Simulation summary

According to DFT (LDA), IrPt2AgAl4 [#47] (remark: doubtful: it includes the strain energy of another functional's geometry) has an E_form of -0.72 eV atom⁻¹. At the PET-MAD-S 1.6 (machine-learned potential) level, BaSbTe2F [#123] shows a c44 of 13.43 GPa, a Poisson's ratio (Voigt–Reuss–Hill average) of 0.286, a v_L (polycrystal) of 3.730 km s⁻¹, a transverse wave speed c_T in a polycrystalline solid of 2.041 km s⁻¹ and a Debye temperature from elastic constants of 214.8 K. According to DFT (r2SCAN), Nb4TiC4 [I4/m] has a DOS within ~0.2 eV of E_F of 0.449 states/eV per atom. According to rVV10, CH3N3O2S [#2] (ε = +3% along [001], all other strain components zero) (remark: doubtful) has an electron effective mass of 4.56 mₑ. At the BEEF-vdW level, MnFe3PdNi5 [#25] shows a net magnetization of 1.53 μ_B/atom. According to hybrid DFT (HSE06), Rh2In3 [P-3m1] has an E_form of -0.54 eV atom⁻¹. According to mBEEF, SrMg2As2O8 [R-3] has an electron effective mass of 0.46 mₑ. At the DFT (r2SCAN) level, LiZrCoSi [#129] shows a theoretical density of 5.665 g/cm³ and an average nearest-neighbor distance of 2.576 Å. According to r2SCAN-L, VCoSi [#166] has an E_form of -0.15 eV atom⁻¹. According to TASK, Cs2NaYbCl6 [Fm-3m] (+2.4% biaxial strain in the (001) plane, other dimensions held) (remark: doubtful) has a hole eff. mass (directional harmonic avg.) of 2.344 mₑ. At the DFT (r2SCAN) level, CaOsFeO6 [#162] (in the unit cell of BaOsFeO6) shows a net magnetization of 0.33 μ_B/atom. At the DFT (PBEsol) level, CrVO4 [Cmmm] shows a theoretical energy band gap of 0.00 eV. In experiments on CrVO4 (Cmcm), the optical gap is 2.62 eV (from a Tauc plot for direct transitions, at room temperature, by optical absorption, on a pressed polycrystalline pellet). According to DFT (PBEsol), Sc2Au2Zn3 [#12] (-2.4% (100) biaxial strain) has a DOS within ~0.2 eV of E_F of 0.553 states/eV per atom, a strain energy of 9.633 meV atom⁻¹ and a mean in-plane stress (negative in compression) of -3.771 GPa. According to DFT (LDA), Nb3TeS5 [P31m] has a DOS within ~0.2 eV of E_F of 0.618 states/eV per atom. At the LDA (VWN) level, ZnSbP [#160] shows a DOS within ~0.2 eV of E_F of 0.292 states/eV per atom and an average Fermi velocity of 9.614 10⁵ m/s. According to DFT (PBEsol), Co6IrPt [#123] has a DOS within ~0.2 eV of E_F of 1.505 states/eV per atom, an electron spin polarization in an energy window around E_F of -24.10 % and a maximum local spin moment of 1.692 μ_B.